Computed values

- Sn2Ge3SiN8 (space group C2/m): PBEsol hole conductivity effective mass (directional harmonic mean) 0.711 m0
- ordered Ge0.875Si0.125 (space group R3), applied [0001]–[1-100] shear of +1.5%: LDA density of states within about 0.2 eV of the Fermi energy 0.172 states/eV per atom, strain energy 0.713 meV per atom, shear stress σ_s 0.749 GPa
- rock salt ZnTe (space group Fm-3m): PBEsol atomic volume 23 Å³/atom; vs experiment: ZnTe (F-43m): volume = 28.08 Å³/atom (diffraction)
- GeS, 2D sheet, -1.2% equibiaxial in-plane strain: PBE (remark: doubtful: it relaxed to a cell whose proportions differ from the given one's by over 8%) calculated lowest direct bandgap 1.796 eV